Computed values

ScTiBe2Ge2 (P-3m1) by r2SCAN meta-GGA -> volume 14.4 Å³ per atom
BaTiNb$_2$N$_4$ (P4/nmm) by r2SCAN meta-GGA -> volume 14.1 Å³ per atom
PtAu3H (P3m1) by r2SCAN meta-GGA -> volume 14.7 Å³ per atom
HfGeO$_4$ (I4$_1$/amd) by r2SCAN meta-GGA -> volume 11.6 Å³ per atom; vs lab value: HfGeO4 (I41/a): volume = 10.34 Å³/atom (diffraction)
Sc$_5$GaGe$_2$ (Cmcm) by r2SCAN meta-GGA -> volume 20.4 Å³ per atom
MgPdF6 (R-3) by DFT-LDA -> volume 11.2 Å³ per atom; vs lab value: volume = 12.06 Å³/atom (diffraction)
Li$_2$MgSiO$_4$ (I$\bar{4}$) by r2SCAN meta-GGA -> volume 10.3 Å³ per atom; vs lab value: Li2MgSiO4 (P21/c): volume = 10.51 Å³/atom (diffraction)
Sc$_2$CN (R$\bar{3}$m) by r2SCAN meta-GGA -> volume 12.1 Å³ per atom
Li$_2$CuP (F$\bar{4}$3m) by r2SCAN+rVV10 -> volume 11.7 Å³ per atom; vs lab value: Li2CuP (P-3m1): volume = 13.68 Å³/atom (diffraction)
CuGaO$_2$ (I$\bar{4}$m2) by r2SCAN+U -> volume 13.5 Å³ per atom; vs lab value: CuGaO2 (R-3m): volume = 11.32 Å³/atom (diffraction)
Sc$_2$Zr$_5$B$_{12}$N (R$\bar{3}$m) by r2SCAN meta-GGA -> volume 10.4 Å³ per atom
Ga$_2$GeSe (I$\bar{4}$2d) by HSE06 hybrid DFT -> volume 24.0 Å³ per atom